Simulation summary

1. BaSiGe in P2/c, superlattice with a 2 + 2 repeat: PBEsol formation energy -0.48 eV/atom
2. La₂Lu₂Si₂O in I4/mmm: SevenNet-l3i5 (machine-learned potential) formation energy -1.40 eV/atom
3. PuGa₂ intermetallic in P6/mmm: PET-OMat-S (machine-learned potential) formation energy -0.45 eV/atom [measured: formation enthalpy = -189.9 kJ/mol (solution calorimetry)]
4. V₂RuPt intermetallic in Pmmm, superlattice with a 2 + 2 repeat: PBEsol formation energy -0.35 eV/atom
5. Hf2Zr2CuZnGa2 in R-3m, 2 + 2 superlattice: PBEsol formation energy -0.34 eV/atom
6. BaCaZrPbO₆ in Cm, superlattice with a 1 + 1 repeat: HSE06 formation energy -2.58 eV/atom
7. VPdIr₄ intermetallic in C2/m: r2SCAN formation energy -0.16 eV/atom
8. Ti₂Ir₂SiGe in P-6m2: r²SCAN+SOC formation energy -0.83 eV/atom
9. A15 V3Ga in Pm-3n: OFR2 (remark: doubtful: it includes the strain energy of another functional's geometry) formation energy -0.21 eV/atom
10. Sc₂Cu₄Al₃Ga₃ intermetallic in P6/mmm, superlattice with a 1 + 1 repeat: r²SCAN-L (remark: doubtful: it includes the strain energy of another functional's geometry) formation energy -0.31 eV/atom
11. Li2YAg in F-43m: LDA (remark: doubtful: it includes the strain energy of another functional's geometry) formation energy -0.05 eV/atom
12. SrCaMg4In2O2 in P4/mmm, 1 + 1 superlattice: AM05 (remark: doubtful: it includes the strain energy of another functional's geometry) formation energy -1.09 eV/atom
13. Cr3Ge in Pm-3n: LDA (remark: doubtful: it includes the strain energy of another functional's geometry) formation energy -0.16 eV/atom
14. CrB₄ (chromium boride) in Pnnm: PET-OMat-S (machine-learned potential) formation energy -0.29 eV/atom
15. Cd₂TeSSe₄ in C2/m, superlattice with a 2 + 2 repeat: PBEsol formation energy -0.14 eV/atom
16. ZrIr₂Si (zirconium iridium silicide) in Cmcm: MS2 (remark: doubtful: it includes the strain energy of another functional's geometry) formation energy -0.89 eV/atom
17. BaSrPb₂Br₂ (barium strontium lead bromide) in R-3m, superlattice with a 2 + 2 repeat: SevenNet-l3i5 (machine-learned potential) formation energy -1.30 eV/atom
18. Rh₆CoNi intermetallic in Pmma, superlattice with a 2 + 2 repeat: PBEsol formation energy 0.06 eV/atom
19. TiCo₂P₂ (titanium cobalt phosphide) in P-3m1: HSE06 (remark: doubtful: it includes the strain energy of another functional's geometry) formation energy -0.66 eV/atom
20. LaZrCo₂Ge₂ (lanthanum zirconium cobalt germanide) in P-3m1: RPA@r²SCAN formation energy -0.62 eV/atom
21. Fr₂PtH₂ (francium platinum hydride) in I4/mmm: PET-MAD-S 1.6+D3(BJ) (machine-learned potential) formation energy -0.34 eV/atom
22. Zn₂SiGeP₂Sb₂ in P1, superlattice with a 1 + 1 repeat: LDA (remark: doubtful: it includes the strain energy of another functional's geometry) formation energy -0.07 eV/atom
23. Cs₂AuCuTeSe in C2/m, superlattice with a 2 + 2 repeat: PBEsol formation energy -0.66 eV/atom
24. WRh₂Cu intermetallic in I4/mmm: PET-OMat-S (machine-learned potential) formation energy -0.15 eV/atom
25. NiPtSi (nickel platinum silicide) in P4/nmm: PBEsol formation energy -0.71 eV/atom
26. NbAsP in P2/m, 1 + 1 superlattice: TM formation energy -0.69 eV/atom
27. Mo₃W₃Ge₂ (molybdenum tungsten germanide) in R32, superlattice with a 1 + 1 repeat: LDA (remark: doubtful: it includes the strain energy of another functional's geometry) formation energy -0.05 eV/atom
28. LaYNi₂Au intermetallic in Amm2, superlattice with a 3 + 3 repeat: r2SCAN formation energy -0.57 eV/atom
29. Pd₂Si (palladium silicide) in Fm-3m: WC formation energy -0.59 eV/atom [measured: Pd2Si (P-62m): formation enthalpy = -240.2 kJ/mol]
30. BiSbNb₂O₈ in Cm, superlattice with a 2 + 2 repeat: MS0 (remark: doubtful: it includes the strain energy of another functional's geometry) formation energy -2.21 eV/atom
31. Mo₂Ni₃Pt₃ intermetallic in R-3m, superlattice with a 2 + 2 repeat: SevenNet-l3i5 (machine-learned potential) formation energy -0.04 eV/atom
32. TaNbTe₄ (tantalum niobium telluride) in P3m1, superlattice with a 2 + 2 repeat: HSE06+D3(BJ) (remark: doubtful: it includes the strain energy of another functional's geometry) formation energy -0.46 eV/atom